- CsRbClI (11$\bar{2}$0) surface in R3m, #160, 10.2 Å thick film: LAK ionization potential (IP) 5.4 eV
- zinc(II) oxide: GW (G₀W₀@PBE) theoretical widest band gap in the vicinity of the Fermi level 1.866 eV, theoretical gap between the highest occupied and lowest unoccupied levels 1.866 eV [experimental value: band gap = 3.37 eV (wurtzite, bulk)]
- platinum diselenide, neutral V$_{\mathrm{Pt}}$ in a sheet, Pt-rich environment, 36 atoms per supercell: PET-MAD-S 1.6 (machine-learned potential) energy of formation 3.7 eV
- MgZnO2, (11-20) film, about 8 Å thick ({110} on the underlying cubic axes): DFT (PBE) electron affinity χ 3.5 eV
- MgZn$_{4}$SeTe$_{4}$ in Imm2, #44: DFT (PBE) B$_{0}$ 43 GPa
- gamma-Si3N4 in Fd-3m, Al substituting for Si (6-fold site), 1 in 12: DFT-LDA (remark: doubtful: the moment doesn't fit the electron count, so bands are partly filled on this k-mesh) M$_{tot}$ per cell 0.505 μB, highest spin moment of any atom 0.079 μB
- ordered GaTe$_{0.5}$S$_{0.5}$, two-dimensional (2D) nanosheet: r2SCAN meta-GGA electron affinity χ 3.9 eV
- ordered Hg$_{0.5}$Zn$_{0.5}$S in R3m, #160, neutral V$_{\mathrm{S}}$ (next to 4 Zn), cell size N$_{atoms}$ = 32: DFT (PBE) average outward relaxation of the first-neighbor shell around the defect -0.016 Å, largest displacement of a host atom 0.735 Å
- L10 PtFe: DFT (PBEsol) volume 13 Å³ per atom [experimental value: volume = 13.70 Å³/atom (diffraction)]
- PdNi$_{2}$ (10$\bar{1}$0) surface in P$\bar{3}$m1, #164, 9.1 Å thick film: DFT (PBE) (remark: doubtful) surface formation energy 1.7 J/m²
- Sb$_{2}$Ge$_{3}$O$_{9}$, two-dimensional (2D) nanosheet: revTPSS ionization potential (IP) 6.4 eV
- YSc$_{2}$N$_{3}$ (010) surface in C2/m, #12, 14.8 Å thick film: r2SCAN meta-GGA surface formation energy 2.4 J/m²
- LuAl$_{3}$N$_{4}$ in P3m1, #156, Cd$_{\mathrm{Al}}$ (site 3 of 3), with 16.7% cadmium: PBEsol+D3 (remark: doubtful: the moment doesn't fit the electron count, so bands are partly filled on this k-mesh) M$_{tot}$ per cell 0.802 μB, highest spin moment of any atom 0.657 μB
- YGe$_{2}$InTe$_{5}$ in P3m1, #156, neutral V$_{\mathrm{Te}}$ (next to 3 Ge and 3 Y), pure-element reservoirs, 36-atom supercell: vdW-DF-cx (remark: doubtful: it includes the strain energy of another functional's geometry) energy of formation 2.8 eV
- ordered AlSe$_{0.5}$S$_{0.5}$ (100) surface in Pmn2$_{1}$, #31, 7.5 Å thick film: DFT (PBE) surface formation energy 0.5 J/m²
- Bi$_{3}$SbTe$_{6}$ in Cm, #8, two-dimensional (2D) nanosheet, 2 monolayers: HSEsol electron affinity χ 4.5 eV